{"compound": "ordered In0.75Ga0.25P(010) surface", "space_group": "Cm", "system": "slab thickness = 8.2 Å", "method": "r2SCAN meta-GGA", "average nearest-neighbour interatomic distance [Å]": 2.438, "height difference between the highest and lowest nuclei in the film [Å]": 6.829, "shortest interatomic distance d_min [Å]": 2.323}
{"compound": "Mn2ZnAl(110) surface", "space_group": "P4/mmm", "system": "slab thickness = 5.7 Å", "method": "DFT-LDA", "E_vac − EF [eV]": 4.4}
{"compound": "NbWSe4", "space_group": "P-6m2", "system": "Cl_Se center (next to 3 Nb), 1 of 16 replaced", "method": "GFN1-xTB (tight binding)", "DOS within ~0.4 eV of EF [states/eV per atom]": 0.437}
{"compound": "ordered Si0.5Ge0.5", "space_group": "P1", "system": "neutral Ge_i center, 32-atom simulation cell", "method": "DFT (PBEsol)", "maximum displacement of a host atom from its unrelaxed position [Å]": 0.213}
{"compound": "MgNi2Ga", "space_group": "Fm-3m", "method": "MACE-MPA-0 (machine-learned potential)", "mean atomic volume [Å³ per atom]": 13}
{"compound": "CdHgSeTe", "space_group": "R3m", "method": "DFT (PBEsol)", "unit-cell parameter a [Å]": 4.472, "c-axis length [Å]": 21.84, "mass density [g/cc]": 6.843, "average nearest-neighbour interatomic distance [Å]": 2.687, "shortest interatomic distance d_min [Å]": 2.631}
{"compound": "La2Al3Si", "space_group": "P-6m2", "system": "neutral C interstitial, 24-atom cell, from the pure elements", "method": "PET-OMat-S (machine-learned potential)", "formation energy [eV]": 1.1}
{"compound": "Cu2Bi2Al2S3Cl8", "space_group": "P63/m", "system": "nanosheet, layer count 1", "method": "vdW-DF-C09", "conduction band minimum below the vacuum level [eV]": 4.9}
{"compound": "Sr2CN2Cl2", "space_group": "C2/m", "system": "(010) surface, 6.3 Å film", "method": "revPBE+D3(BJ)", "remark": "doubtful: it includes the strain energy of another functional's geometry", "surface energy γ [J/m^2]": 0.6}
{"compound": "Sn2S3Se", "space_group": "Pm", "system": "sheet, 2 layers", "method": "DFT-LDA", "computed band-gap energy [eV]": 0.8}
{"compound": "B2 CoFe", "space_group": "Pm-3m", "system": "(110) surface, 9.9 Å film", "method": "DFT-LDA", "DOS within ~0.2 eV of EF [states/eV per atom]": 0.740, "DOS spin polarization near EF [%]": -54.86, "highest spin magnetic moment among all atomic sites [μB]": 2.838}
{"compound": "ScAlN2", "space_group": "P4/mmm", "method": "DFT (PBE)", "mean atomic volume [Å³ per atom]": 10}
{"compound": "AuAgAl(11-20) surface", "space_group": "R3m", "system": "slab thickness = 4.4 Å", "method": "DFT (PBEsol)", "surface energy γ [J/m^2]": 1.2}
{"compound": "ScCoSi", "space_group": "Fmmm", "method": "DFT (PBE)", "mass density [g/cc]": 4.977, "average nearest-neighbour interatomic distance [Å]": 2.485, "unit-cell parameter a [Å]": 5.178, "lattice constant b [Å]": 7.560, "c-axis length [Å]": 8.999, "mean bond length at the Si site for 4-fold coordination [Å]": 2.406}
{"compound": "galena (PbS)", "space_group": "Fm-3m", "method": "DFT (PBE)", "mean atomic volume [Å³ per atom]": 27, "measured": "volume 25.86 Å³/atom (120 K, diffraction)"}
{"compound": "Pd4Au3Ag2In3(010) surface", "space_group": "Imm2", "system": "slab thickness = 12.6 Å", "method": "DFT (PBE)", "surface energy γ [J/m^2]": 0.9}
{"compound": "ScTaReZn", "space_group": "F-43m", "system": "neutral Zn_Sc center, relative to the pure elements, supercell of 32 atoms", "method": "DFT (PBEsol)", "formation energy [eV]": 1.2}
{"compound": "Ge2SnSiO8", "space_group": "Pm", "method": "rigid-ion Morse (force field)", "max. Γ phonon freq. (computed cell) [cm-1]": 956.9, "excess enthalpy over a mechanical mixture of Pmn21 GeSiO4 and Pmn21 GeSnO4 [meV/atom]": 21.50}
{"compound": "NbCo3", "space_group": "P63/mmc", "system": "(0001) surface, 8.3 Å film", "method": "RPBE", "E_vac − EF [eV]": 4.8}
{"compound": "SnPtS2Se2", "space_group": "Pm", "method": "rev-vdW-DF2", "formation energy from the elements [eV atom⁻¹]": -0.4}
{"compound": "InAlO3", "space_group": "R3c", "method": "MACE-MPA-0 (machine-learned potential)", "mean atomic volume [Å³ per atom]": 11}
{"compound": "CdS", "space_group": "I-4m2", "system": "Cl_S center, -0.5% biaxial strain in the (001) plane, 1/16 doping", "method": "PBE+D3", "computed largest eigenvalue gap in the neighborhood of the Fermi level [eV]": 0.962, "computed HOMO-LUMO energy gap ΔEHL [eV]": 0.000, "measured": "undoped CdS (P63mc): band gap 2.58 eV (at 1.3 K)"}
{"compound": "ordered Ge1.5Si1.5N4", "space_group": "R3", "system": "neutral V_N center (next to 1 Ge and 2 Si), relative to the pure elements, supercell of 28 atoms", "method": "DFT-LDA", "formation energy [eV]": 4.5}
{"compound": "TiNbRu4Al2", "space_group": "P4/mmm", "system": "neutral V_Al center (site 1 of 2), 32-atom simulation cell", "method": "r2SCAN meta-GGA", "DOS within ~0.4 eV of EF [states/eV per atom]": 0.703}
{"compound": "HfZrSi2", "space_group": "P21/c", "method": "DFT (PBEsol)", "formation energy from the elements [eV atom⁻¹]": -1.0}
{"compound": "ScIn2AlN4", "space_group": "Pmmm", "method": "DFT (PBE)", "remark": "doubtful", "average electronic part of the relative permittivity": 8.832}
{"compound": "A15 Ta(001) surface", "system": "slab thickness = 3.3 Å", "method": "PET-OMat-S (machine-learned potential)", "surface energy γ [J/m^2]": 2.6, "measured": "Ta (bcc, Im-3m): mean surface energy 2.9 J/m² (value for 0 K)"}
{"compound": "beta-SiC(110) surface", "system": "d_slab = 7.7 Å, hydrogen termination", "method": "DFT-LDA", "excess energy per unit surface area vs. the bulk and free H2 molecules [J/m^2]": -0.234}
{"compound": "LaScSb", "space_group": "I4/mmm", "system": "(100) surface, 6.7 Å film", "method": "DFT (PBEsol)", "E_vac − EF [eV]": 3.2}
{"compound": "ordered Ga0.5Al0.5(100) surface", "space_group": "Cmmm", "system": "slab thickness = 10.1 Å", "method": "DFT (PBEsol)", "E_vac − EF [eV]": 4.3}
{"compound": "PbFCl-type BaHCl(100) surface", "system": "slab thickness = 8.8 Å", "method": "rSCAN", "remark": "doubtful: it includes the strain energy of another functional's geometry", "surface energy γ [J/m^2]": 0.5}
{"compound": "ordered Ga0.5Al0.5P", "space_group": "R3m", "system": "Se_P center (next to 3 Al and 1 Ga), +4.5% equibiaxial strain in (0001) ∥ cubic {111}, replacing 1 in every 14", "method": "DFT (PBE)", "remark": "doubtful: it includes the strain energy of another functional's geometry", "substitutional energy [eV]": 0.6}